Calculated properties

1. W3Se5S, freestanding sheet: r2SCAN calculated bandgap 1.82 eV
2. beta-NaFeO2-type MgSiN2, (010) surface plane, 16.2 Å thick: HSE06 calculated bandgap 4.26 eV [observed: bulk MgSiN2 (wurtzite-type superstructure, orthorhombic, Pna21): band gap = 5.6 eV (powder, X-ray absorption and emission spectroscopy)]
3. CSi3 (P3m1), (11-20) surface plane, 6.8 Å thick: PBEsol calculated bandgap 0.00 eV
4. PdPt3Ge4 (Pm): r2SCAN+rVV10 calculated bandgap 0.00 eV
5. InAl3P4 (P3m1), (11-20) surface plane, 9.9 Å thick: HSE06@PBE calculated bandgap 2.31 eV
6. AlInN2 (P4/mmm), (110) surface plane, 8.8 Å thick: HSE06@PBE calculated bandgap 1.49 eV [observed: Al0.5In0.5N (alloy, wurtzite, P63mc): optical gap = 2.56 eV (film, sputtered on sapphire, degenerate n-type 10^20-10^21 cm-3, Burstein-Moss shifted)]
7. WS2 (Cm): PBE+D3(BJ) calculated bandgap 0.91 eV [observed: WS2 (phase not stated): band gap = 1.4 eV (bulk)]
8. ZrSn2S3Se3 (P3m1): PBEsol (remark: doubtful: the gap is so narrow that the bands may be crossed or inverted) calculated bandgap 0.04 eV